First-principles data

- tetragonal BiLiO2 (No. 99): PBE+D3(BJ) lowest ω_opt(Γ) (< 0 if imaginary) 217.8 1/cm, direction-averaged optical dielectric constant 6.620, n_avg (long-wavelength limit, mean over directions) 2.573
- hexagonal Ag6MnO4 (No. 186): r2SCAN largest on-site spin moment 1.636 μ_B
- Li2La2Ti3O10 (I4/mmm), at 8 GPa: PBEsol a-axis lattice constant 3.815 angstrom, c lattice constant 24.82 angstrom, density ρ 5.472 g/cm³, nearest-neighbor distance averaged over all atoms 1.949 angstrom, smallest first-neighbour distance of lanthanum 2.489 angstrom, maximum distance from La to its first-shell neighbors 2.825 angstrom [experimental value: Li2La2Ti3O10 (I4/mmm) at ambient pressure: a = 3.83, c = 26.56 Å (powder X-ray diffraction)]
- δ-WN (P-6m2), on the lattice of WC: PBEsol nearest-neighbor distance averaged over all atoms 2.193 angstrom, average of the 6 shortest interatomic distances from the N site 2.193 angstrom
- orthorhombic NbSe8W3 (No. 25), under uniaxial strain of -2% in the [100] direction: GFN1-xTB (tight binding) V/N 18.2 A^3/atom
- Ga2PSb (R3m): LDA enthalpy of formation -0.18 eV atom⁻¹
- orthorhombic GeNiPdSi (No. 31), under biaxial strain of +1.6% in the (001) plane, other dimensions fixed: PBEsol nearest-neighbor distance averaged over all atoms 2.382 angstrom, smallest first-neighbour distance of germanium 2.423 angstrom, maximum distance from Ge to its first-shell neighbors 2.853 angstrom
- monoclinic AlGa2InP4 (No. 8): MACE-MPA-0 (machine-learned potential) enthalpy of formation -0.40 eV atom⁻¹